Within optB88-vdW, cubic ScN is found to have a volume of 11.4 Å³/atom. Measurements on ScN (Fm-3m) find a volume of 11.46 Å³/atom (diffraction).
yttrium manganese vanadium germanide (YMn3V3Ge6) [P6mm] was studied in PET-OMat-S (machine-learned potential), where its energy of formation equals -0.40 eV/atom.
Within PW91, the Ru-Co-Al compound RuCoAl2 [I4/mmm] ([100] axis strained uniaxially by -1%) is found to have a volume of 12.7 Å³/atom.
lithium niobium oxide (LiNbO3) [C2/m] (at 12 GPa) was studied in GGA-PBEsol, where its volume equals 10.3 Å³/atom. Experimentally, LiNbO3 (R3c) at ambient pressure has a volume of 10.62 Å³/atom (293 K, diffraction).